- HfNbSn2Te8 (space group Cm): DFT-LDA (remark: doubtful: it includes the strain energy of another functional's geometry) heat of formation -0.33 eV per atom
- MoO5W (space group I4mm): r2SCAN meta-GGA (remark: doubtful: it includes the strain energy of another functional's geometry) heat of formation -1.97 eV per atom
- O9Sn3TiZr2 (space group Amm2): r2SCAN+rVV10 (remark: doubtful: it includes the strain energy of another functional's geometry) heat of formation -2.62 eV per atom
- TaW2 (space group I4/mmm): DFT (PBE) heat of formation -0.11 eV per atom
- ordered MnGa0.6Al0.4 (space group C2/m), ferromagnetic configuration: DFT-LDA (remark: doubtful: it includes the strain energy of another functional's geometry) heat of formation -0.16 eV per atom
- MoN4Ti2V (space group Cm): DFT (PBE) heat of formation -1.19 eV per atom
- platinum silicide (space group P63/mmc): DFT (PBEsol) (remark: doubtful: it includes the strain energy of another functional's geometry) heat of formation -0.60 eV per atom; vs lab value: PtSi (Pnma): formation enthalpy = -120 kJ/mol (298.15 K)
- rock-salt indium nitride (space group Fm-3m), starting from the Pmmn structure: PET-OMAD-S (machine-learned potential) heat of formation 0.15 eV per atom; vs lab value: InN (P63mc): formation enthalpy = -0.0911 eV/atom (298 K)
- P2RbSb (space group Fd-3m): DFT (PBE) heat of formation 0.49 eV per atom
- vanadium dioxide (space group Pnma): DFT (PBE) heat of formation -2.40 eV per atom; vs lab value: V2O4 (P21/c): formation enthalpy = -342 kcal/mol (298 K)
- BaH2Se2Ti (space group Pmm2): PET-OMat-S (machine-learned potential) heat of formation -0.84 eV per atom
- Al5InN6 (space group P-3m1): DFT-LDA heat of formation -1.27 eV per atom
- ordered ZnSe0.2Te0.8 (space group Imm2): PET-OMat-S+D3(BJ) (machine-learned potential) heat of formation -0.43 eV per atom
- SrPt3O6 (space group Cmmm): MACE-MPA-0 (machine-learned potential) heat of formation -1.17 eV per atom
- Cd2S3Se2Zn3 (space group R3m): DFT (PBEsol) heat of formation -0.66 eV per atom
- KNaTa2O6 (space group P4/mmm): LAK (remark: doubtful: it includes the strain energy of another functional's geometry) heat of formation -3.01 eV per atom